First-principles data

Crystal & Space group & System & Theory & Result & measured \\
\hline
hcp cadmium & P6₃/mmc & substitutional magnesium dopant (Mg(Cd)), biaxial ε∥ = +2% on (0001), doping level 1/36 & DFT-PBE & energy of substitution -0.29 eV & - \\
Sb₄SeS₃I₄ & Pm & - & DFT-PBEsol & V/N 32.5 A^3/atom & - \\
Ni₂In₃ & - & (0001) film, thickness ≈ 10 Å, Ga substituted for the outermost In & vdW-DF & electron work function 4.48 eV & - \\
shcherbinaite (vanadium(V) oxide) & - & - & DFT-PBEsol & calculated VBM–CBM gap 1.77 eV & optical gap 2.47 eV (orthorhombic alpha-V2O5, powder, UV-Vis absorption) \\